monoclinic SnZnO3 [C2/m] by HSE06@PBE -> calculated E_gap 2.33 eV [lab value: SnZnO3 (R-3): band gap = 3.7 eV (powder, optical absorption)]
rhombohedral PbK2P3 [R-3m] by WC (remark: doubtful: it includes the strain energy of another functional's geometry) -> formation energy from the elements 0.00 eV per atom
GaAl2P2As [Imm2], (010) surface, 5.9 Å film by DFT-LDA (remark: doubtful: it includes the strain energy of another functional's geometry) -> surface energy 1.04 J m-2
monoclinic AlSc2N3(010) [C2/c], thickness t = 4.6 Å by DFT (PBEsol) -> average nearest-neighbour interatomic distance 2.056 Å, film thickness measured between the outermost atomic centers 3.203 Å, minimum atomic pair distance r_min 1.987 Å
cubic AlP(110), thickness t = 7.7 Å by DFT (PBE) -> calculated smallest valence-to-conduction band gap at the same k-point 1.816 eV [lab value: bulk AlP (F-43m): smallest direct gap = 3.6 eV (298 K, at zone centre)]
chalcopyrite MgSiAs2(110), thickness t = 10.5 Å by WC (remark: doubtful: it includes the strain energy of another functional's geometry) -> surface energy 0.74 J m-2
orthorhombic Co2Fe3 [Fmmm] by PET-OMat-S (machine-learned potential) -> formation energy from the elements -0.01 eV per atom
tetragonal In5As3Sb2 [I-4m2] by PET-OMAD-S (machine-learned potential) -> bulk modulus B 47 GPa
cubic MnS(001) [Fm-3m], thickness t = 12.4 Å by LDA (VWN) (remark: not the ground state) -> density of states within about 0.2 eV of the Fermi energy 0.666 states/eV per atom, spin polarization P close to the Fermi level -31.43 %, maximum site-projected spin moment 3.833 μ_B
TlPb [R-3m], Ga substituting for Tl, 6.25% Ga by DFT-LDA -> unit-cell parameter a 3.401 Å, lattice parameter c 16.74 Å, average of the 12 shortest interatomic distances from the doping site 3.353 Å, volume change per atom -0.927 %
triclinic Sn2GeSi5 [P1] by SCAN (remark: doubtful: it includes the strain energy of another functional's geometry) -> formation energy referenced to the Cm phases of Sn3Si5 and Ge3Si5 25.58 meV per atom
Ga3AlN2P2 [Cm] by DFT (PBEsol) (remark: without LO-TO splitting) -> highest phonon wavenumber at q = 0 (without LO–TO splitting) 656 cm-1
orthorhombic P [Cmce], neutral P self-interstitial (P_i), 24 atoms per supercell, pure elements as reference by MACE-MPA-0 (machine-learned potential) (remark: doubtful: it includes the strain energy of another functional's geometry) -> E_form 2.37 eV
monoclinic Sn2HfS5Se [Cm], freestanding sheet, 2-layer-thick film by r²SCAN+D3(BJ) (remark: doubtful) -> E_vac − E_VBM 6.66 eV
Nb2WVO8 [Cmm2] by SevenNet-l3i5 (machine-learned potential) (remark: not the ground state; doubtful: it relaxed to a cell whose proportions differ from the given one's by over 8%) -> lowest q = 0 optical phonon frequency ν_opt (minus sign if imaginary) 69.63 cm-1
tetragonal VTiCN [P4/mmm], neutral N antisite on the C site (N_C), 32 atoms per supercell, pure elements as reference by r2SCAN meta-GGA -> E_form -1.51 eV
trigonal Zn2MgCd3Te6 [P31m] by HSE06@PBE -> calculated E_gap 1.92 eV
cubic AuRb [Pm-3m], Cd dopant on an Au site (Cd_Au), 1 of 16 replaced by HSE03 (remark: doubtful) -> net spin magnetic moment per cell 1 μ_B
trigonal GaIn3Se3S [P3m1], Si dopant on a Ga site (Si_Ga), 1 of 4 replaced by PBE+D3(BJ) (remark: doubtful) -> substitution energy E_sub 1.53 eV
tetragonal SnO2 [I4/m], neutral Li at an interstitial site (Li_i), O-rich limit, 36-atom supercell by MACE-MPA-0+D3(BJ) (machine-learned potential) -> E_form -2.61 eV
orthorhombic Ta2LiNaO6 [Cmmm] by r²SCAN+rVV10 (remark: doubtful: it includes the strain energy of another functional's geometry) -> formation energy from the elements -2.93 eV per atom
w-BN [P63mc] by DFT (PBEsol) -> unit-cell parameter a 2.540 Å, lattice parameter c 4.202 Å, ρ_calc 3.510 g/cc, average nearest-neighbour interatomic distance 1.559 Å, minimum atomic pair distance r_min 1.559 Å [lab value: a = 2.553, c = 4.228 Å (wurtzite, XRD), density = 3.487 g/cm³ (wurtzite)]
3R-NbS2 [R3m], sheet, 3 layers by PBE+D3(BJ) -> average nearest-neighbour interatomic distance 2.466 Å, vertical height h between the lowest and highest atoms 14.99 Å, mean spacing of neighbouring layers 5.926 Å
AgScS2 [R3m], (11-20) surface, 3.8 Å film by MACE-MPA-0 (machine-learned potential) -> surface energy 0.33 J m-2